Calculated properties

HSE06+D3(BJ) run on 3R-TaS2 in R3m, -3% uniaxial strain along [0001] finished: density of states within about 0.2 eV of the Fermi energy = 0.586 states/eV per atom, mean Fermi velocity ⟨v_F⟩ = 3.540 10⁵ m/s, energy relative to the unstrained structure = 4.822 meV per atom, σ (uniaxial, tension positive) = -2.942 GPa
HISS run on MgVO₃ (magnesium vanadium oxide) in Cmcm finished: net spin moment = 0.20 μ_B/atom
PET-OMAD-S (machine-learned potential) run on CaRuO3 in Cmcm finished: atomic volume = 10.9 Å^3/atom; vs measured: CaRuO3 (Pnma): volume 11.29 Å³/atom (diffraction)
PET-OMat-S (machine-learned potential) run on VWRhPt in Pmmm finished: wavenumber of the lowest-lying optical phonon at the Brillouin zone centre (negative if imaginary) = 86.95 cm^-1